- PbHgSe2 (Pmc21, #26): r2SCAN directionally averaged hole effective mass (harmonic mean) 0.582 m_e
- ordered GaTe0.125Se0.875 (P3m1, #156), +1.5% strain along the [11-20] axis, no transverse cell relaxation: r2SCAN+D3(BJ) strain-induced change in total energy 1.716 meV/atom, uniaxial stress (tension positive) 1.431 GPa
- dicopper antimonide (Fm-3m, #225), at the lattice parameters of Rh2Sb: HSE06 N(E) within ~0.2 eV of E_F 0.297 states/eV per atom, ⟨v_F⟩ 11.34 10⁵ m/s
- ScZrRu2 (P4/mmm): PBEsol bulk modulus B 178 GPa
- W2IrCu (Cmmm): PBEsol (remark: doubtful) ⟨v_F⟩ 4.542 10⁵ m/s
- Cs2ZnSi (Cmcm): MS-B86bl volume 40.8 Å³ per atom
- SnPbSi (P-3m1): r2SCAN N(E) within ~0.2 eV of E_F 0.180 states/eV per atom
- FeTa5 (P4/mmm, #123), -1.2% biaxial strain parallel to (100): r2SCAN volume 16.7 Å³ per atom
- Al4O4I3Br (Cm, #8): HSE06+D3(BJ) calculated VBM–CBM gap 2.65 eV
- Ga3Tl2P3S3 (Pm, #6): optB88-vdW volume 24.4 Å³ per atom
- Pb3SeO4I2 (Amm2, #38): r2SCAN mass density 7.615 g/cm^3, average nearest-neighbor distance ⟨d_NN⟩ 2.378 Å, lattice constant a 5.642 Å, cell length b 5.671 Å, unit-cell edge length c 13.88 Å, average distance from the Se site to its 4 nearest neighbors 1.879 Å
- AlGa3PAs3 (Pmm2, #25), +1.5% uniaxial strain parallel to [010]: vdW-DF3-opt1 calculated lowest direct band-gap energy E_dir 0.726 eV
- BaTcN3 (Cmcm): PBEsol (remark: doubtful: the average over energy may be far from the value at the Fermi level itself, and can even change the other way) N(E) within ~0.2 eV of E_F 0.345 states/eV per atom
- lithium metaborate (Cc, #9): G0W0+BSE exciton binding energy (lowest direct state) 2.004 eV, excitation energy of the lowest-lying bright excitonic state 6.897 eV, n(589 nm) with excitonic effects 1.606
- CaSrRbO6I (R3, #146): PBEsol volume 16.0 Å³ per atom
- AlZnRhIr (F-43m, #216), -2.4% biaxial strain parallel to (110), zero out-of-plane strain: HSE06 (remark: without LO-TO splitting) highest-frequency Γ mode without LO–TO splitting 357 cm⁻¹
- NiAuIn4 (P4/mmm): PBEsol bulk modulus B 85 GPa
- Ta2Co (I4/mcm), +2% biaxial strain in the (110) plane: PBEsol volume 15.3 Å³ per atom; vs observed: unstrained Ta2Co (I4/mcm): volume 15.49 Å³/atom (diffraction)
- Pd2Ni2W (Cm, #8): r2SCAN+rVV10 N(E) within ~0.4 eV of E_F 0.822 states/eV per atom, alloy formation enthalpy from the I4/m parent compounds WPd4 and WNi4 61.97 meV/atom
- vanadium digermanide (I4/mmm, #139): HSE06 (remark: without LO-TO splitting) highest-frequency Γ mode without LO–TO splitting 258 cm⁻¹
- SnSr4Te5 (I4/mmm, #139), +1.5% strain along the [001] axis, no transverse cell relaxation: GW (G0W0 from PBE) calculated lowest direct band-gap energy E_dir 1.220 eV
- ordered Mg0.75Zn0.25Te (Pmm2, #25): PET-MAD-S 1.6 (machine-learned potential) E_form -0.95 eV per atom
- In2CuAgS4 (I-4, #82), at 4 GPa: PET-MAD-S 1.6 (machine-learned potential) volume 21.6 Å³ per atom
- Sb4O2S2TeSe (Cm, #8): PBEsol average electron effective mass 0.24 m_e